Q: What does DFT (PBEsol) give for delafossite PdCoO2 (space group R-3m) (+1.6% biaxial strain in the (10-10) plane, other dimensions held) (remark: without LO-TO splitting)?
A: The highest-frequency Γ mode without LO–TO splitting is 642 cm^-1.
When unstrained PdCoO2 (delafossite, R-3m) is measured, the highest zone-centre phonon is 730 cm⁻¹ (single crystal).

Q: What does HISS give for Rb5NaO2Te (space group P4/mmm)?
A: The directionally averaged hole effective mass (harmonic mean) is 2.172 m0, the arithmetic mean of the Voigt and Reuss shear moduli is 7.40 GPa, the Hill-averaged Young's modulus is 19.73 GPa, the elastic tensor component C11 is 34.50 GPa, the elastic tensor component C12 is 8.99 GPa and the elastic tensor component C13 is 15.53 GPa.

Q: What does PET-MAD-S 1.6 (machine-learned potential) give for RhPd2In3 (space group P4/mmm)?
A: The enthalpy of formation is -0.55 eV per atom.

Q: What does optB88-vdW give for BaPd2Zn (space group R-3m)?
A: The theoretical band gap is 0.00 eV.

Q: What does DFT (r2SCAN) give for Ga3Al2N4P (space group R3m) (+1% biaxial strain in the (10-10) plane)?
A: The min. optical phonon freq. at Γ (imag. as negative) is 72.25 cm^-1.

Q: What does hybrid DFT (HSE06) give for BeZn2S3 (space group Imm2)?
A: The theoretical band gap is 4.10 eV.

Q: What does hybrid DFT (HSE06) give for Pt2SiGe3 (space group P3m1)?
A: The volume per atom is 21.4 Å3/atom.

Task: estimate the EAM (force field) result for ZrNi6Al (space group P4/mmm).
Answer: volume per atom 12.5 Å3/atom

Q: What does DFT (r2SCAN) give for Cd4Zn2Se5Te (space group P3m1) (pressure: 0.5 GPa)?
A: The unit-cell parameter a is 4.247 Å, the unit-cell parameter c is 21.14 Å, the mass per unit volume is 5.546 g cm⁻³, the average nearest-neighbor distance is 2.587 Å, the d_min(Se–first shell) is 2.456 Å and the largest Se–ligand distance in the first coordination shell is 2.647 Å.

Task: estimate the HSE06+D3(BJ) result for ZrSnS4 (space group P2/m).
Answer: min. optical phonon freq. at Γ (imag. as negative) 47.37 cm^-1

Q: What does vdW-DF-cx give for Ca6Si2O (space group Fm-3m) (remark: doubtful: it includes the strain energy of another functional's geometry)?
A: The enthalpy of formation is -1.06 eV per atom.

Task: estimate the rVV10 result for Al2Te3 (aluminum telluride) (space group R-3m).
Answer: min. optical phonon freq. at Γ (imag. as negative) -74.15 cm^-1